Simulation summary

Compound	Functional	Volume per atom [Å^3/atom]	lab value
cubic strontium zirconium trioxide	r2SCAN+rVV10	14.2	SrZrO3 (Pnma): volume 13.79 Å³/atom (diffraction)